Task: estimate the PBE result for Ge substituting for Al (site 2 of 2) in InGaAl2N4 (space group I-4) (1 in 8).
Answer: calculated width of the largest electronic gap close to E_F 1.695 eV and calculated E_gap (HOMO-LUMO) 0.000 eV

Task: estimate the vdW-DF-C09 result for the neutral hydrogen interstitial in rhombohedral AlIn3O6 (space group R3, No. 146) (periodic cell with 40 atoms).
Answer: calculated width of the largest electronic gap close to E_F 1.587 eV and calculated E_gap (HOMO-LUMO) 0.000 eV

Task: estimate the rSCAN result for a neutral strontium interstitial in trigonal Ti2HfSrBa2O9 (space group P3m1, No. 156) (periodic cell with 30 atoms).
Answer: calculated width of the largest electronic gap close to E_F 2.617 eV and calculated E_gap (HOMO-LUMO) 0.000 eV

Task: estimate the PBEsol result for a neutral zinc monovacancy (site 4 of 4) in trigonal Zn2MgO3 (space group P3m1, No. 156) (periodic cell with 36 atoms) (remark: doubtful: the moment doesn't fit the electron count, so bands are partly filled on this k-mesh).
Answer: calculated width of the largest electronic gap close to E_F 1.281 eV and calculated E_gap (HOMO-LUMO) 0.000 eV
In the lab, Zn2MgO3 (alloy, P63mc) shows a band gap of 3.99 eV (film, optical transmission).

Q: What does HSE06+D4 give for montroydite (mercury oxide)?
A: The calculated width of the largest electronic gap close to E_F is 2.449 eV and the calculated E_gap (HOMO-LUMO) is 2.449 eV.
Measurements on HgO (Pnma) find a band gap of 2.2 eV.

Task: estimate the PBEsol result for substitutional gallium on the tin site in tetragonal SnMg2SiN4 (space group I-4, No. 82) (substitution level 1/4).
Answer: calculated width of the largest electronic gap close to E_F 2.205 eV and calculated E_gap (HOMO-LUMO) 0.000 eV

Task: estimate the HSE06@PBE result for hexagonal MoWSe4 (space group P-6m2, No. 187) ((0001) biaxial strain, ε_∥ = -1.6%).
Answer: calculated width of the largest electronic gap close to E_F 1.288 eV and calculated E_gap (HOMO-LUMO) 1.288 eV
Experimentally, Mo0.5W0.5Se2 (monolayer, P63/mmc) has an optical gap of 1.65 eV (monolayer, 12 K, photoluminescence).

Q: What does LAK give for trigonal tin(IV) nitride (Sn3N4) (space group P31c, No. 159)?
A: The calculated width of the largest electronic gap close to E_F is 1.008 eV and the calculated E_gap (HOMO-LUMO) is 1.008 eV.
In experiments on Sn3N4 (γ, spinel, Fd-3m), the band gap is 1.55 eV.

Q: What does HSE06@PBE give for hexagonal Sn3Zn2O8 (space group P6_3mc, No. 186)?
A: The calculated width of the largest electronic gap close to E_F is 3.228 eV and the calculated E_gap (HOMO-LUMO) is 3.228 eV.

Q: What does HSEsol give for orthorhombic TiZrBa2O6 (space group Amm2, No. 38)?
A: The calculated width of the largest electronic gap close to E_F is 4.268 eV and the calculated E_gap (HOMO-LUMO) is 4.268 eV.
Measurements on TiZrBa2O6 (alloy, Pm-3m) find a band gap of 3.3 eV (diffuse reflectance).

Q: What does B3LYP give for substitutional silicon on the phosphorus site in zinc blende boron monophosphide (space group F-43m, No. 216) (substitution level 1/27)?
A: The calculated width of the largest electronic gap close to E_F is 1.996 eV and the calculated E_gap (HOMO-LUMO) is 0.000 eV.
Experiment gives undoped BP (adamantine, F-43m) a band gap of 2.0 eV (300 K).

Task: estimate the HSEsol result for a neutral Na vacancy (11-fold site) in Na6PBi (space group P-6m2) (24-atom cell).
Answer: calculated width of the largest electronic gap close to E_F 0.565 eV